Calculations on a neutral Ti-on-Nb antisite in Ti2Nb2C3 (P-1) (28-atom cell) with WC yield a density of states within about 0.4 eV of the Fermi level of 0.403 states/eV per atom.

Calculations on neutral antisite vanadium on the Mo sublattice (site 2 of 3) in Mo3VS5Se3 (P3m1, trigonal) (36-atom supercell, elemental reference states) with SevenNet-l3i5 (machine-learned potential) (remark: doubtful: it includes the strain energy of another functional's geometry) yield a formation energy of 0.0 eV.

With r2SCAN, we obtain for Bi replacing In (BiIn) in MnCo2InN (P2/m, monoclinic) (substitution level 1/6) (remark: not the ground state) a substitution energy of 1.7 eV.

Calculations on Hf replacing Sc (HfSc) in La3Sc2Ge3 (P63/mcm, hexagonal) (substitution level 1/8) with r2SCAN+SOC yield a density of states within about 0.4 eV of the Fermi level of 1.001 states/eV per atom.

Calculations on Ga replacing Al (GaAl) (site 1 of 2) in Nb12MoAl3 (Pmmm, orthorhombic) (substitution level 1/6) with PBEsol yield a substitution energy of -0.1 eV.

With LDA, we obtain for VCuGa2 (P4/mmm) a density of states within about 0.4 eV of the Fermi level of 0.456 states/eV per atom.

With r2SCAN, we obtain for a neutral Hg vacancy (site 2 of 3) in Hg3Zn3SeTe5 (Pm) (24-atom cell, from the pure elements) a formation energy of 1.7 eV.

With PBEsol, we obtain for dittmarite-type KH2MnPO5 (remark: not the ground state) a formation energy of -1.8 eV per atom.

Calculations on AuAsO4 (C2/c, monoclinic) with PBEsol (remark: doubtful: it relaxed to a cell whose proportions differ from the given one's by over 8%) yield a volume of 16 Å³ per atom.

With SOGGA, we obtain for the (001) surface of Nb2O2F3 (C2/c) (10.7 Å film) (remark: doubtful: it includes the strain energy of another functional's geometry) a surface energy of 1.0 J/m².

Calculations on Al replacing Sn (AlSn) (site 3 of 5) in Sn5Ge9 (Imm2, orthorhombic) (substitution level 1/10) with rVV10 yield a density of states within about 0.4 eV of the Fermi level of 0.161 states/eV per atom.

Experiment gives AgSe2NbO7 (Cmcm) a band gap of 3.12 eV (powder, 295 K, diffuse reflectance). With HSE06+D3(BJ), we obtain for AgSe2NbO7 (Cmcm, orthorhombic) a calculated widest gap near the Fermi level of 2.909 eV and a calculated gap between filled and empty levels of 2.909 eV.